First-principles data

delafossite ScCuO2 in #166, +4.5% biaxial strain in the (0001) plane, other dimensions held / r²SCAN-L / calculated band gap 2.37 eV; vs observed: unstrained ScCuO2 (3-layer polytype, R-3m): optical gap 3.88 eV (powder, UV-vis absorption spectra)
MgLaIrGe2 in #22, F222 order / optPBE-vdW (remark: doubtful: it includes the strain energy of another functional's geometry) / formation energy -0.64 eV/atom
C6H7NO3 in #11 / HSE06+D3(BJ) / mean electron effective mass 2.58 m_e
wurtzite zinc oxide, -1.2% biaxial strain in the (10-10) plane / SCAN+rVV10 / volume 11.6 Å³/atom; vs observed: unstrained ZnO (P63mc): volume 11.90 Å³/atom (298 K, diffraction)
Fe6GaGe in #187 / GGA-PBEsol / density of states within about 0.2 eV of the Fermi level 0.650 states/eV per atom / spin polarisation near the Fermi level -17.08 % / largest spin moment on one atom 2.120 μB
PrMo2Si2C in P4/mmm, -1.5% biaxial strain in the (001) plane / WC (remark: 4f levels left out) / calculated band gap 0.00 eV
CoAu2Cu3Sn6 in #156 / MACE-MPA-0 (machine-learned potential) / bulk modulus 79 GPa
Ni5Sn2 in #123 / GGA-PBEsol / bulk modulus 161 GPa
TlPbI3 in Cmcm, +2.4% biaxial strain in the (001) plane / LAK / calculated smallest direct gap 2.569 eV; vs observed: unstrained TlPbI3 (Cmcm): band gap 2.3 eV
Sc8Ru2ZnHg in #139 / GGA-PBEsol / calculated band gap 0.00 eV
silica (SiO2) in #1, +2% uniaxial strain along [100] / GLLB-SC / calculated smallest direct gap 10.38 eV; vs observed: unstrained SiO2 (P42/mnm): optical gap 8.75 eV (single crystal, 290 K, optical absorption threshold)
Si5Ge6C in #156, -1.5% uniaxial strain along [0001] / r²SCAN / volume 19.7 Å³/atom